First-principles data

## TlInSe2 (Cmc21)
optB86b-vdW results
volume: 31.3 Å³/atom
lab value: TlInSe2 (I4/mcm): volume 27.77 Å³/atom (diffraction)

## BiCdO2Cl (P21/m)
r²SCAN+U results
volume: 19.0 Å³/atom
lab value: volume 18.65 Å³/atom (293 K, diffraction)